Calculated properties

Q: What does r²SCAN + spin-orbit coupling give for free holes in 15R-zinc sulfide?
A: The 900 K Seebeck coefficient when doped to 1e+18 carriers per cubic centimeter is 721 μV/K, the 900 K Seebeck coefficient when doped to 1e+19 carriers per cubic centimeter is 523 μV/K, the 900 K Seebeck coefficient when doped to 1e+20 carriers per cubic centimeter is 327 μV/K and the 900 K Seebeck coefficient when doped to 1e+21 carriers per cubic centimeter is 150 μV/K.

Q: What does r²SCAN+rVV10 give for Zr2Br3Cl3 [P-62m] (at 300 K)?
A: The cubic anharmonic force as a percentage of the harmonic force at classical thermal displacements is 23, the four-phonon percentage of the total scattering rate of heat-carrying phonons is 31 and the percentage of κ_lat carried by phonon coherences is 5.

Task: estimate the r²SCAN+rVV10 and r²SCAN result for beta-indium monoselenide.
Answer: main Raman peak position 114 cm-1, percent of the area under the Raman spectrum due to the strongest band 91, Raman scattering efficiency of the most intense mode 9800 ×10⁻⁹ per cm per sr, total Raman efficiency S_tot 11000 ×10⁻⁹ per cm per sr and mean optical dielectric constant 7.08
Experimentally, it has an electronic permittivity of 6.7 (β, in the basal plane, 298 K, Lorentz oscillator reflectance fit).

Q: What does r²SCAN + spin-orbit coupling give for CaCuScSe3 [P21/m] (remark: The undoped crystal's own electrons and holes change the coefficient by 10 μV/K or more up to 10¹⁸ per cm³ at 600 K and up to 10¹⁹ at 900 K, and the second set's often at heavier doping and lower temperature too. Those values, of which some even have their sign reversed, hang on the gap, and on giving electrons and holes the same relaxation time. r2SCAN usually makes a gap too narrow. HSE06 gives these bands a gap of 1.21 eV)?
A: The intrinsic electrical conductivity divided by the relaxation time at 300 K is 5.3e-05 ×10¹⁸ per Ω m s, the intrinsic electrical conductivity divided by the relaxation time at 600 K is 0.034 ×10¹⁸ per Ω m s and the intrinsic electrical conductivity divided by the relaxation time at 900 K is 0.34 ×10¹⁸ per Ω m s.

Task: estimate the r²SCAN + spin-orbit coupling result for free holes in Au₃SbS₃ [No. 161].
Answer: largest ratio of power factor to scattering time at 300 K 4.4 ×10¹⁰ W/(m K² s), largest ratio of power factor to scattering time at 600 K 12 ×10¹⁰ W/(m K² s) and largest ratio of power factor to scattering time at 900 K 17 ×10¹⁰ W/(m K² s)

Q: What does r²SCAN and HSE06 give for lithium ozonide [No. 44]?
A: The optical permittivity ε_opt is 2.86, the phonon contribution to the static permittivity is 4.76, the refractive index is 1.69, the n_max − n_min is 0.454, the reflectance in the transparent region below the gap is 0.066 and the α_el is 3.55 Å³ per formula unit.

Task: estimate the r²SCAN+rVV10 result for ScBi₃S₆ [No. 148].
Answer: highest phonon frequency ω_max 347 cm-1, highest LO phonon frequency at Γ 347 cm-1, average phonon frequency ⟨ω⟩ 165 cm-1, Debye characteristic temperature from the first moment of the phonon spectrum 317 K, largest gap in the phonon spectrum 0 cm-1 and zero-point vibrational energy 30.7 meV atom⁻¹

Task: estimate the PBEsol + spin-orbit coupling result for Heusler SnPd₂Sc.
Answer: λ 0.75, relative contribution of the three lowest phonon branches to λ 68 %, superconducting T_c 2.5 K, T_c^aniso 2.8 K, McMillan superconducting critical temperature 2.7 K and T_c^AD 2.8 K
Measurements on it find an electron–phonon coupling constant of 0.52 (polycrystal, by McMillan's formula, inverted McMillan formula from Tc and the Debye temperature) and a superconducting temperature of 2.25 K (by transport measurements).

Task: estimate the r2SCAN result for GaVRu₂ [No. 225].
Answer: dω_max/dP 1.8 cm-1/GPa, Grüneisen constant of the highest-frequency vibration 1.81, γ_min for phonon modes with ω ≥ 50 cm-1 1.81 and bulk modulus B 260 GPa

Q: What does HSE06 + spin-orbit coupling give for electrons in the conduction band of Ta₃LuO₉ [No. 11]?
A: The 600 K Seebeck coefficient when doped to 1e+18 carriers per cubic centimeter is -690 μV/K, the 600 K Seebeck coefficient when doped to 1e+19 carriers per cubic centimeter is -492 μV/K, the 600 K Seebeck coefficient when doped to 1e+20 carriers per cubic centimeter is -298 μV/K and the 600 K Seebeck coefficient when doped to 1e+21 carriers per cubic centimeter is -122 μV/K.

Q: What does r2SCAN give for defect chalcopyrite cadmium thiogallate (remark: signs depend on the cell's orientation)?
A: The Pockels coefficient r41 is -3.13 pm/V, the Pockels coefficient r63 is -2.72 pm/V, the Pockels coefficient r13 is 0.43 pm/V and the Pockels coefficient r51 is 0.39 pm/V.

Q: What does r²SCAN+U give for V₂Si₄O₁₁ [No. 2] (evaluated at temperature T = 600 K)?
A: The single-grain lattice thermal conductivity κ_l (a axis, 100 nm grain) is 2.3 W/m·K, the intragrain lattice thermal conductivity along b for a grain size of 100 nm is 1.6 W/m·K and the intragrain lattice thermal conductivity along c for a grain size of 100 nm is 1.9 W/m·K.